Ru₂TiSb in I4/mmm, no. 139 / r2SCAN+rVV10 / calculated density: 10.07 g/cm^3 / E_hull (compound itself excluded from the hull): 82 meV per atom / cohesive energy: 5.76 eV/atom / Fermi-level density of states: 0.41 per eV per atom
CsFeF4 in P4/mmm / DFT (PBE) / maximum local moment m_max: 3.79 μB / J_s: 0.00 T / E(lowest non-FM order) − E(FM): -194 meV per magnetic atom
MnFeO(AsO₄) in C2/c, no. 15 / PBE+U / calculated density: 4.31 g/cm^3
U₂Rh₃Si in R3̄m, no. 166 / DFT (PBE) / ΔE_f: -0.74 eV/atom
NaIn₅Se₅S₃ in Cm, no. 8 / r2SCAN+rVV10 / ΔE_f: -0.77 eV/atom
Sm2O3 in P-3m1 / HSE06 hybrid DFT (remark: 4f levels left out) / calculated smallest valence-to-conduction band separation at the same k-point: 5.90 eV; vs expt.: Sm2O3 (cubic, Ia-3): band gap = 5.0 eV
MgCd(BF₄)F₃ in R3̄, no. 148 / r2SCAN+rVV10 / compression modulus: 30 GPa
Sc₃Be₂Si₄ in P6̄2m, no. 189 / r2SCAN meta-GGA / mean atomic volume: 15.5 A^3/atom
BeMnAl₂O₆ in P2₁, no. 4 / r2SCAN+U / calculated smallest valence-to-conduction band separation at the same k-point: 2.55 eV
NaAgLu2Te4 in R3m / HSE06 hybrid DFT / calculated electronic band gap: 1.38 eV
MgRu in Pm3̄m, no. 221 / r2SCAN meta-GGA / ΔE_f: 0.26 eV/atom
LiAlSi in Pnma, no. 62 / LAK / mean atomic volume: 17.1 A^3/atom; vs expt.: LiAlSi (F-43m): volume = 17.38 Å³/atom (diffraction)
KTcO(PO₄) in C2/c, no. 15 / PBE0 / DFT-PBE0 energy gap E_g: 3.17 eV
Cr₆GeSe in Pm3̄, no. 200 / DFT (PBE) / mean atomic volume: 12.0 A^3/atom
DyBi₂O₄Br in P4/mmm, no. 123 / DFT (PBE) / ΔE_f: -1.98 eV/atom
V₃TcB₄ in Pmm2, no. 25 / r2SCAN meta-GGA / mean atomic volume: 9.2 A^3/atom
LiBe₂(BO₃)F₂ in P2₁, no. 4 / HSE06 hybrid DFT / calculated smallest valence-to-conduction band separation at the same k-point: 8.48 eV
Cs₇Co₅I₂₁ in F4̄3m, no. 216 / r2SCAN+rVV10 / ΔE_f: -0.80 eV/atom
LaCrN₂ in Fdd2, no. 43 / r2SCAN meta-GGA / maximum local moment m_max: 2.19 μB / J_s: 0.61 T / abs(P(E_F)): 51 % / E(lowest non-FM order) − E(FM): 22 meV per magnetic atom
Rb₂NaYF₆ in I4/m, no. 87 / r2SCAN+rVV10, Reuss's bound at 300 K / bulk modulus in the Reuss approximation at room temperature from the r2SCAN meta-GGA: 38 GPa
Tl₇O₂F₃ in R3m, no. 160 / HSE06+D3 / calculated electronic band gap: 0.06 eV
iron tetrapolyvanadate (Fe₂V₄O₁₃) in P4/mmm, no. 123 / r2SCAN+U / maximum local moment m_max: 3.66 μB / J_s: 0.00 T / E(lowest non-FM order) − E(FM): -197 meV per magnetic atom
Co₂RhSn in F4̄3m, no. 216, double counting: fixed, kelvin: 600 / PBEsol+DMFT at 600 K with a fixed double counting / proportion of states on the magnetic ions at the poorer edge of the DMFT band gap, defined as 0 if the gap is absent or set by a broad band: 0.0 % / mean long-time local moment on cobalt in dynamical mean-field theory: 1.2 μB
BaReO₃Cl₃ in P2₁, no. 4 / r2SCAN+rVV10 / mean atomic volume: 21.8 A^3/atom